Formula & Symmetry & System & Functional & Volume per atom [Å3/atom] & experiment \\
\hline
wurtzite CdS & P63mc & -1% uniaxial strain along [1-100] & DFT (r2SCAN) & 25 & unstrained CdS (P63mc): volume = 25.12 Å³/atom (diffraction) \\